With rVV10, we obtain for monoclinic MgSnO3 in P2_1/m (remark: without LO-TO splitting) a highest optical phonon frequency at Γ of 707 cm⁻¹.
With DFT (PBEsol), we obtain for cubic YTiPdCu in F-43m (remark: without LO-TO splitting) a highest optical phonon frequency at Γ of 198 cm⁻¹.
With HSE06 hybrid DFT, we obtain for TaNi5 in P-62m (-4.5% uniaxial strain along [0001], other dimensions held) (remark: without LO-TO splitting) a highest optical phonon frequency at Γ of 350 cm⁻¹.
With DFT (PBEsol), we obtain for rhombohedral H4PbNCl3 in R3 (strained +3.38% in shear between [1-100] and [0001]) (remark: without LO-TO splitting) a highest optical phonon frequency at Γ of 3280 cm⁻¹.
Calculations on MgCdZn3Se5 in R3m with PET-OMat-S+D3(BJ) (machine-learned potential) (remark: without LO-TO splitting) yield a highest optical phonon frequency at Γ of 325 cm⁻¹.
Calculations on CaNi3B in P4mm with optPBE-vdW (remark: without LO-TO splitting) yield a highest optical phonon frequency at Γ of 475 cm⁻¹.
Calculations on cubic MoSnO4 in P2_13 (biaxial ε∥ = +1.5%, (001) plane) with DFT (PBEsol) (remark: without LO-TO splitting) yield a highest optical phonon frequency at Γ of 916 cm⁻¹. Experiment gives MoSnO4 (P213) a highest zone-centre phonon of 911 cm⁻¹ (nanostructure, Raman).
Calculations on tetragonal Ba2ZnWO6 in I4/mmm (using the Sr2ZnWO6 cell parameters) with DFT (PBEsol) (remark: without LO-TO splitting) yield a highest optical phonon frequency at Γ of 871 cm⁻¹. As measured, unstrained Ba2ZnWO6 (Fm-3m) has a highest zone-centre phonon of 822 cm⁻¹ (powder, Raman).
Calculations on Cd3ZnO4 in P-43m with r2SCAN meta-GGA (remark: without LO-TO splitting) yield a highest optical phonon frequency at Γ of 507 cm⁻¹.
With DFT (PBEsol), we obtain for cubic Rb2AgRhF6 in Fm-3m (remark: without LO-TO splitting) a highest optical phonon frequency at Γ of 504 cm⁻¹.
With HISS, we obtain for tetragonal Ag2ZnSiS4 in I-4 (+1.6% uniaxial strain parallel to [110]) (remark: without LO-TO splitting) a highest optical phonon frequency at Γ of 524 cm⁻¹.
Calculations on monoclinic Ba2Rh2Si3Ge3 in C2 (-0.75% uniaxial strain parallel to [001]) with PET-OMAD-S (machine-learned potential) (remark: without LO-TO splitting) yield a highest optical phonon frequency at Γ of 344 cm⁻¹.